Cs2ZnSn (Cmcm) by HISS => volume per atom 44.6 Å^3/atom
hexagonal Zr3Ag2AuAl3 (P-62m, No. 189) by vdW-DF-cx => volume per atom 18.5 Å^3/atom
Mg2LiInS4 (I-42m) by GGA-PBEsol => volume per atom 22.5 Å^3/atom
Cd4Hg2Se2TeS3 (C2) by r²SCAN => volume per atom 28.2 Å^3/atom
SrIrRhO6 (P312) by MS-PBEl (remark: doubtful) => volume per atom 14.3 Å^3/atom
orthorhombic ScCoIr2B2 (Cccm, No. 66), under biaxial strain of -1% in the (010) plane by HSE03 => volume per atom 11.8 Å^3/atom
tetragonal Y3PdAg2 (P4/mmm, No. 123), under 1.5 GPa by PET-MAD-S 1.6 (machine-learned potential) => volume per atom 22.6 Å^3/atom
rhombohedral In2B2P3As (R3m, No. 160) by HISS => volume per atom 18.4 Å^3/atom
tetragonal Y4AsS3 (I4/mmm, No. 139) by r²SCAN => volume per atom 22.0 Å^3/atom
tetragonal Nb2Pd (I4/mcm, No. 140), under biaxial strain of -2.4% in the (001) plane by WC => volume per atom 16.7 Å^3/atom
orthorhombic Ga3BP4 (Amm2, No. 38) by SG4 => volume per atom 17.6 Å^3/atom
Sc3TiRh2 (P4mm) by MS-B86bl => volume per atom 19.1 Å^3/atom
tetragonal BaMn2Sn2 (I4/mmm, No. 139) by GGA-PBEsol => volume per atom 24.4 Å^3/atom
rhombohedral Y2Pt3Cu (R-3m, No. 166) by r²SCAN => volume per atom 18.0 Å^3/atom
monoclinic Sr2ZnO2Br2 (C2/m, No. 12), under biaxial strain of +0.5% in the (100) plane by GGA-PBEsol => volume per atom 21.4 Å^3/atom
hexagonal InPd (P6_3/mmc, No. 194) by HSE => volume per atom 20.3 Å^3/atom
hexagonal TiRuAl (P-62m, No. 189) by GGA-PBEsol => volume per atom 14.8 Å^3/atom
Cu2MgSiS4 (Pc) by PET-OMat-S (machine-learned potential) => volume per atom 19.0 Å^3/atom [observed: Cu2MgSiS4 (Pmn21): volume 18.83 Å³/atom (293 K, diffraction)]
trigonal ordered AlAs0.5Sb0.5 (P3m1, No. 156), under 0.5 GPa by SCAN => volume per atom 25.8 Å^3/atom
trigonal CdIr2Sn2 (P-3m1, No. 164), under biaxial strain of +2% in the (0001) plane by r²SCAN => volume per atom 19.8 Å^3/atom
Ti3MoNi2 (P4/mmm) by HSE => volume per atom 14.2 Å^3/atom
monoclinic TaNbWMo3 (Pm, No. 6) by GGA-PBEsol (remark: doubtful: it relaxed to a cell whose proportions differ from the given one's by over 8%) => volume per atom 16.0 Å^3/atom
hexagonal diamond silicon, uniaxial strain ∥ [0001]: -0.5% by GFN1-xTB (tight binding) => volume per atom 22.0 Å^3/atom [observed: unstrained Si (Fd-3m): volume 20.02 Å³/atom (298 K, diffraction)]
trigonal CsRbAg2Te2 (P-3m1, No. 164) by r²SCAN+D3(BJ) => volume per atom 35.1 Å^3/atom
orthorhombic BaSn2F6 (Immm, No. 71) by optB88-vdW => volume per atom 18.0 Å^3/atom
rhombohedral NaAcTe2 (R-3m, No. 166) by r²SCAN+D3(BJ) => volume per atom 36.2 Å^3/atom
hexagonal hydrogen chloride (P6_3mc, No. 186) by HSE => volume per atom 26.1 Å^3/atom [observed: HCl (Cmc21): volume 19.77 Å³/atom (diffraction)]
tetragonal ordered Hf0.5Zr1.5Au (P4mm, No. 99) by HSE => volume per atom 21.0 Å^3/atom
yellow mercury(II) iodide (Cmc2_1, No. 36), under 1 GPa by HSE06+D3 => volume per atom 38.3 Å^3/atom [observed: HgI2 (Cmc21) at ambient pressure: volume 40.75 Å³/atom (diffraction)]
tetragonal V4MoC4 (I4/m, No. 87) by r²SCAN+rVV10 => volume per atom 9.9 Å^3/atom
trigonal Ti2N2S (P-3m1, No. 164) by DFT-LDA => volume per atom 11.6 Å^3/atom
monoclinic ordered Na0.4K0.6Br (C2/m, No. 12) by GAM => volume per atom 34.0 Å^3/atom